DFT results

1. carbon ditelluride [R-3m]: SevenNet-0+D3(BJ) (machine-learned potential) (remark: doubtful: it relaxed to a cell whose proportions differ from the given one's by over 8%) shear modulus (Hill average) 7.32 GPa, Young's modulus (Hill average) 19.67 GPa, elastic constant C11 17.17 GPa, elastic constant C12 10.51 GPa, elastic constant C13 8.23 GPa, elastic constant C33 167.2 GPa
2. InMo$_3$Cr$_2$V$_6$ [Immm], external pressure of 3 GPa: r²SCAN density of states within about 0.4 eV of the Fermi level 0.763 states/eV per atom
3. AlB4Sb3As2 [R3m]: PET-MAD-S 1.6 (machine-learned potential) elastic constant C44 55.68 GPa, Poisson's ratio (Hill average) 0.237, Vickers hardness (empirical estimate) 8.893 GPa, longitudinal speed of sound in a polycrystal 5.627 km/s, transverse speed of sound in a polycrystal 3.302 km/s, elastic Debye temperature 415.9 K
4. LuNiO3 [Pnma], +4.5% shear strain between [010] and [100]: HSE12 largest spin moment on one atom 1.130 μB [experiment: LuNiO3 (Pnma): ordered moment 1.4 μB (for Ni, the larger of two Ni sites' moments, at 2 K, by neutron diffraction, on a powder)]
5. InCuNi$_4$ [F-43m]: PBEsol bulk modulus 180 GPa
6. BeHgZn3Se5 [C2], C2 order with 50% unlike pairs: HSE06 energy of formation -0.74 eV per atom
7. K$_3$SeO$_4$F [P-43m], at the lattice parameters of K$_3$TeO$_4$F: HSEsol calculated band gap 5.88 eV
8. MoHf$_4$ [Fmmm]: PET-OMAD-S (machine-learned potential) energy of formation 0.10 eV per atom
9. Zr2Ir3CuSi4 [P-4m2], +2% biaxial strain in the (001) plane: optPBE-vdW density of states within about 0.2 eV of the Fermi level 0.500 states/eV per atom, mean in-plane stress, positive in tension 2.070 GPa
10. ordered Ta$_{0.5}$Nb$_{0.5}$B$_2$ [Pmmm]: HSEsol+SOC (remark: doubtful) density of states within about 0.4 eV of the Fermi level 0.270 states/eV per atom
11. Be8CoIrAl2 [P-4m2]: r²SCAN calculated smallest direct gap 0.664 eV
12. AlAsSiS [P3m1], +0.5% biaxial strain in the (0001) plane: HSE06+D3 onset of strong absorption (10 per μm) 3.310 eV, reflectance at 589 nm 22.73 %, refractive index at 589 nm 2.822, extinction coefficient at 589 nm 0.000, refractive index at 193 nm 2.314, extinction coefficient at 193 nm 1.947